First-principles data

With hybrid DFT (HSE06), we obtain for BaSiSe3 in C2/m a formation energy per atom of -1.28 eV per atom.
Calculations on Mo4N3 in I4/mmm, #139 (fixed Nb4N3 cell) with PET-OMat-S (machine-learned potential) yield a wavenumber of the lowest-lying optical phonon at the Brillouin zone centre (negative if imaginary) of -192.0 1/cm.
With DFT-PBEsol, we obtain for CsCu2BiCl6 in R-3, #148 (-1% uniaxial deformation along [0001]) a volume of 32.2 Å³ per atom.
With PET-OMAD-S (machine-learned potential), we obtain for Pb2GeSn in Pmm2, #25 a shear modulus (VRH average) of 12.70 GPa, a Hill-averaged Young's modulus of 34.16 GPa, a Poisson's ratio (Voigt–Reuss–Hill average) of 0.345, a polycrystalline longitudinal sound velocity of 2.723 km/s, a S-wave velocity of the polycrystalline material of 1.326 km/s and a Debye temperature from elastic constants of 135.8 K.
Calculations on Al3PSb2 in P3m1, #156 with DFT (r2SCAN) yield a lattice parameter a of 4.201 Å, a cell parameter along the c axis of 10.33 Å, a ρ_calc of 3.740 g/cm3 and a nearest-neighbor distance averaged over all atoms of 2.519 Å.
With DFT-PBEsol, we obtain for CuHg2AlTe4 in I-42m, #121 (remark: without LO-TO splitting) a top zone-centre optical mode of 290 1/cm.
Calculations on Cd3Te2Cl2 in I213 with PBE0-1/3+SOC yield a calculated lowest direct bandgap of 3.514 eV, a shear modulus (VRH average) of 7.27 GPa, a Hill-averaged Young's modulus of 19.09 GPa, a stiffness matrix element C11 of 21.99 GPa, a stiffness matrix element C12 of 14.55 GPa and a stiffness matrix element C44 of 11.35 GPa.
With HISS, we obtain for Nb3MoRu2 in Cmmm a DOS within ~0.2 eV of E_F of 0.326 states/eV per atom.
Calculations on Nb3Ta in Fm-3m, #225 with hybrid DFT (HSE06) yield a wavenumber of the lowest-lying optical phonon at the Brillouin zone centre (negative if imaginary) of 142.0 1/cm.
With MACE-MPA-0+D3(BJ) (machine-learned potential), we obtain for Ba3TiSe5 in I4/mcm, #140 a wavenumber of the lowest-lying optical phonon at the Brillouin zone centre (negative if imaginary) of 32.95 1/cm.
With r²SCAN+D3(BJ)-ATM, we obtain for TiPtSTe3 in Pm, #6 (remark: doubtful: it includes the strain energy of another functional's geometry) a formation energy per atom of -0.73 eV per atom.
Calculations on SnSi7 in R3m (on the lattice of GeSi7) with DFT (r2SCAN) yield a DOS within ~0.2 eV of E_F of 0.066 states/eV per atom.
Calculations on ZrTe2 in R-3m with r²SCAN+D3(BJ) yield a ρ_calc of 6.003 g/cm3, a nearest-neighbor distance averaged over all atoms of 2.903 Å, a lattice parameter a of 3.984 Å, a cell parameter along the c axis of 20.91 Å and an avg. NN distance at the Te site (3 neighbors) of 2.903 Å. As measured, ZrTe2 (P-3m1) has a density of 6.38 g/cm³.
With rigid-ion Morse (force field), we obtain for anatase-type ZrO2 a volume of 14.2 Å³ per atom. As measured, ZrO2 (P21/c) has a volume of 11.88 Å³/atom (diffraction).
Calculations on K4Pd2TeSe3 in Cm, #8 with DFT-PBEsol yield a S-wave velocity of the polycrystalline material of 1.754 km/s and a Debye temperature from elastic constants of 192.5 K.
With MACE-MPA-0 (machine-learned potential), we obtain for Ca2TlIO6 in R3, #146 (remark: without LO-TO splitting) a top zone-centre optical mode of 642 1/cm.